Simulation summary

## Sb2S3 (space group C2/m), -3% uniaxial strain along [100]
PBE0@PBE results
calculated E_g^dir: 2.056 eV
observed: unstrained Sb2S3 (Pnma): smallest direct gap 1.72 eV (single crystal, optical absorption)

## GeSiN2O (space group P21), +2% uniaxial strain along [010], other dimensions held
revTPSS results
calculated E_g^dir: 3.752 eV

## InGa5Te6, sheet, +1.2% biaxial strain in its plane
DFT-r2SCAN results
calculated E_g^dir: 1.753 eV

## ZrSe2 (space group P-3m1)
HSEsol results
remark: doubtful: the step to a band edge, which was taken from another method's bands, may not hold here
calculated E_g^dir: 1.633 eV
observed: smallest direct gap 1.61 eV

## Pb2HfSnO6 (space group I4/m)
HSE06@PBE results
calculated E_g^dir: 3.527 eV

## Pb2BiNbO6 (space group Pmm2)
DFT (LDA) results
calculated E_g^dir: 1.475 eV

## MgAl2S4 (space group Fd-3m), +1% biaxial strain in the (001) plane
DFT-r2SCAN results
calculated E_g^dir: 2.917 eV
observed: unstrained MgAl2S4 (Pnma): band gap 4.14 eV (single crystal, 300 K, optical energy gap)

## Cd2MgSeTe2 (space group P3m1), +2% biaxial strain in the (0001) plane
DFT (LDA) results
calculated E_g^dir: 0.289 eV

## Ga2AlSb3 (space group I-4m2)
HSE06@PBE results
calculated E_g^dir: 0.982 eV

## Bi3SbSe3Te3 (space group R3m), +1.5% shear strain between [11-20] and [1-100]
PBE+D3(BJ) results
calculated E_g^dir: 0.164 eV

## GaBP2 (space group P-4m2)
GW (G0W0 from PBE) results
calculated E_g^dir: 1.486 eV

## Ruddlesden-Popper Sr2TiO4 (space group I4/mmm), +1.5% biaxial strain in the (100) plane, other dimensions held
DFT-PBEsol results
calculated E_g^dir: 2.141 eV